Simulation summary

With HSE06@PBE, we obtain for germanium nitride (Ge₃N₄) (I4̄3d, #220) a calculated direct band gap of 3.001 eV.
Measurements on unstrained Sc2Se3 (Fddd) find a band gap of 2.13 eV. With PBE0, we obtain for scandium(III) selenide (Sc₂Se₃) (Pnma, #62) (+1% biaxial strain in the (100) plane) a calculated direct band gap of 1.760 eV.
Calculations on BaCaTi₂O₆ (P4/mmm, #123) (on the lattice of BaCaHf2O6) with LAK yield a calculated direct band gap of 2.185 eV.
Calculations on Cu₂InGaO₄ (P3̄m1, #164) with BLYP yield a calculated direct band gap of 0.790 eV.
Calculations on aluminum chloride (AlCl₃) (Pm3̄m, #221) with vdW-DF-cx yield a calculated direct band gap of 1.349 eV.
With GGA-PBEsol, we obtain for sodium hexafluoroarsenate (NaAsF₆) (R3̄, #148) a calculated direct band gap of 4.780 eV.
Calculations on ZrHf₂SiO₈ (P2, #3) with MS2 yield a calculated direct band gap of 4.363 eV.
Calculations on Tl2Al2SSe3 (P3m1) (-2.4% uniaxial strain along [1-100]) with PBE+D3(BJ) yield a calculated direct band gap of 0.648 eV.
When Ta2O5 (Amm2) is measured, the band gap is 4.0 eV (powder, diffuse reflectance). Calculations on tantalum pentoxide (Ta₂O₅) (Pmm2, #25) with PBE0@PBE yield a calculated direct band gap of 5.103 eV.
With HSE06@PBE, we obtain for a sheet of SnSSe (-1.5% uniaxial strain in its plane, at right angles to a shortest lattice vector) a calculated direct band gap of 2.092 eV.
With GGA-PBEsol, we obtain for Ge₂CO₆ (C2, #5) a calculated direct band gap of 3.765 eV.
Calculations on ordered Ge₀.₃₇₅Si₀.₆₂₅ (P3m1, #156) (-1% biaxial strain in the (0001) plane) with GW (G₀W₀@PBE) yield a calculated direct band gap of 1.091 eV.